Computed values

Calculations on orthorhombic As1 Bi2 Ga3 [Cmc2₁] with TASK yield a computed band gap of 0.0 eV.
Calculations on monoclinic Ca1 Cd2 O4 Rb2 [C2/m] with OFR2 yield a computed band gap of 1.3 eV.
With r2SCAN-L, we obtain for tetragonal Al1 Pd2 Pt1 [P4/mmm] a computed band gap of 0.0 eV.
Calculations on monoclinic Al3 Ga1 O4 [C2] with r2SCANh yield a computed band gap of 3.1 eV.
With HSEsol, we obtain for In2NP [P3m1] (+1.5% biaxial strain in the (0001) plane) a computed band gap of 0.0 eV.
With HSE06+D3, we obtain for TeS2 [P-3m1] a computed band gap of 0.7 eV.
Calculations on monoclinic In2 O3 [C2/m] (on the lattice of Y2O3) with HSE yield a computed band gap of 1.5 eV. As measured, unstrained In2 O3 (Ia-3) has a band gap of 2.93 eV (single crystal, photoelectron spectroscopy).
With PBEsol+SOC, we obtain for La2Co2AlSi [P4mm] a computed band gap of 0.0 eV.
With HISS, we obtain for 21R-SiC a computed band gap of 3.3 eV. As measured, it has a band gap of 2.86 eV (21R, 4.2 K, indirect, exciton gap (exciton binding energy not added)).
Calculations on TiNbVW [F-43m] (+1.5% biaxial strain in the (001) plane) with HSE yield a computed band gap of 0.0 eV.
With r²SCAN, we obtain for cubic Ag1 Mg1 Sn1 [F-43m] a computed band gap of 0.0 eV.
With PBEsol+DMFT, we obtain for hexagonal In1 Mn1 [P6/mmm] a computed band gap of 0.0 eV.
With HSE, we obtain for Mg2PbSiSb4 [I-4] (-1.6% biaxial strain in the (001) plane) a computed band gap of 0.6 eV.
Calculations on tetragonal Cu1 Ru1 [P4mm] with LDA yield a computed band gap of 0.0 eV.
With MS-PBEl, we obtain for orthorhombic As3 In4 Sb1 [Pmm2] a computed band gap of 0.0 eV.
With evGW@r2SCAN, we obtain for wurtzite LaN [P63mc] a computed band gap of 2.5 eV.